1. CsAuZnTe2 [Cmme]: WC (remark: doubtful: it includes the strain energy of another functional's geometry) formation energy per atom -0.51 eV per atom
2. monoclinic Ca4 S1 Se7 Sn2 [Pm, No. 6]: r2SCAN V/N 25.9 Å^3/atom
3. orthorhombic Cu2 Hg1 Se2 Te2 Zr1 [Fmm2, No. 42]: PET-OMat-S (machine-learned potential) lowest ω$_{opt}$(Γ) (< 0 if imaginary) 28.98 1/cm
4. orthorhombic Ag1 Sc2 Zn1 [Cmcm, No. 63]: PBEsol V/N 18.7 Å^3/atom
5. Li2BeSi [F-43m]: PBEsol formation energy per atom -0.18 eV per atom
6. monoclinic Se4 Te3 Y4 [C2/m, No. 12]: r2SCAN mean interatomic distance between selenium and its 4 nearest neighbouring atoms 2.854 Å
7. rhombohedral Al1 Ga2 In1 O6 [R-3, No. 148]: r2SCAN (remark: without LO-TO splitting) highest optical phonon frequency at Γ 700 1/cm
8. orthorhombic Al1 As4 Ga4 In1 P2 [C222, No. 21]: PET-OMat-S+D3(BJ) (machine-learned potential) G$_{Hill}$ 37.59 GPa, VRH Young's modulus 95.37 GPa, Γ-point frequency of the computational cell's topmost phonon branch 379.3 1/cm, enthalpy of mixing ΔH$_{mix}$ from the I-4m2 end members InGa$_2$PAs$_2$ and AlGa$_2$PAs$_2$ 0.357 meV atom⁻¹, ν$_H$ 0.269, theoretical Vickers hardness (H$_v$, empirical model) 5.676 GPa
9. tetragonal Mo5 Sc1 [P4/mmm, No. 123]: r2SCAN unit-cell edge length a 3.163 Å, lattice parameter c 9.854 Å, density 8.839 g cm⁻³, nearest-neighbor distance averaged over all atoms 2.728 Å
10. As2S2Se [R-3m], on the lattice of Sb2S2Se: HSE06+D3 (remark: without LO-TO splitting) highest optical phonon frequency at Γ 276 1/cm
11. monoclinic As1 Ga1 In2 P1 Sb1 [Cm, No. 8], shear strain of +3.38% between the [100] and [010] directions: r2SCAN strain-induced change in total energy 2.481 meV atom⁻¹, shear stress σ$_s$ 0.854 GPa
12. YbHgSn [P63mc], +2% biaxial strain in the (0001) plane, other dimensions held: r2SCAN calculated bandgap 0.00 eV
13. hexagonal Mo1 P1 Rh1 [P-62m, No. 189]: r2SCAN density of states within about 0.2 eV of the Fermi energy 0.391 states/eV per atom
14. BaSrPdPtH8 [Cm]: HSE06 calculated bandgap 2.74 eV
15. GaAlBAs3 [P3m1], -3% biaxial strain in the (0001) plane: PBEsol strain-induced change in total energy 20.45 meV atom⁻¹, average in-plane stress (σ$_{xx}$ + σ$_{yy}$)/2 (tensile > 0) -5.814 GPa
16. tetragonal C1 Hf2 N1 [I4$_1$/amd, No. 141]: LAK density of states within about 0.2 eV of the Fermi energy 0.202 states/eV per atom
17. β-CuAlO$_2$: M06-SX calculated bandgap 2.47 eV
18. monoclinic S2 Se4 Te1 Zn7 [Cm, No. 8]: HSE06 shortest Zn nearest-neighbour distance 2.346 Å, distance from zinc to the furthest atom in its first coordination sphere 2.636 Å
19. orthorhombic Cd1 Hg1 Mg2 S2 Se2 [Pmm2, No. 25]: PBEsol (remark: doubtful) ε(0) 10.4
20. cubic Cd1 Pd7 [Fm-3m, No. 225], [110] axis strained uniaxially by +2.4%: HSE06 density of states within about 0.2 eV of the Fermi energy 1.042 states/eV per atom, strain-induced change in total energy 1.770 meV atom⁻¹, stress along the uniaxial loading direction (positive for tension) 0.961 GPa
21. TiV2Cr [P4/mmm]: MACE-MPA-0 (machine-learned potential) (remark: without LO-TO splitting) highest optical phonon frequency at Γ 224 1/cm
22. tetragonal Co6 Mo1 Ta1 [P4/mmm, No. 123]: LDA V/N 11.1 Å^3/atom
23. trigonal C1 Ge4 Sn3 [P3m1, No. 156], [0001] axis strained uniaxially by -1%: PET-OMAD-S (machine-learned potential) strain-induced change in total energy 0.815 meV atom⁻¹, stress along the uniaxial loading direction (positive for tension) -1.148 GPa
24. triclinic Br1 I5 Li1 Na2 Y1 [P1, No. 1]: PBEsol formation energy per atom -1.55 eV per atom
25. β-HgS [F-43m]: HSEsol calculated lowest direct band-gap energy E$_{dir}$ 0.339 eV; vs experiment: HgS (F-43m): optical gap = 0.54 eV (film, absorption edge from transmission and reflection)
26. trigonal Hf1 Pt1 Se6 Zr1 [P3m1, No. 156]: HSE06+D3(BJ) calculated lowest direct band-gap energy E$_{dir}$ 1.462 eV
27. wurtzite GaN, shear strain of +3% between the [0001] and [1-100] directions: M06-SX calculated lowest direct band-gap energy E$_{dir}$ 3.508 eV; vs experiment: unstrained GaN (wurtzite, P63mc): band gap = 3.44 eV (300 K)
28. tetragonal Ag1 Mo1 Pt2 [P4/mmm, No. 123]: optB88-vdW calculated bandgap 0.00 eV
29. rhombohedral KNbO3 [R3m], +0.5% uniaxial strain along [1-100]: r2SCAN (remark: doubtful: the cells may differ in a second way, such as a distortion that only some of them made, so their differences needn't come from the stated change) lattice parameter c 6.959 Å, shortest Nb nearest-neighbour distance 1.888 Å, distance from niobium to the furthest atom in its first coordination sphere 2.152 Å, average strain perpendicular to the loading direction -0.210 %
30. orthorhombic Cu2 Hg1 La1 Zn1 [F222, No. 22]: PBEsol V/N 18.9 Å^3/atom
31. BeZn2S3 [Imm2], at 6 GPa: r2SCAN distance from beryllium to the furthest atom in its first coordination sphere 2.116 Å, ΔV/V$_0$ -6.084 %
32. orthorhombic Cu2 Y1 Zn3 [Cmmm, No. 65]: PBEsol lowest ω$_{opt}$(Γ) (< 0 if imaginary) 66.15 1/cm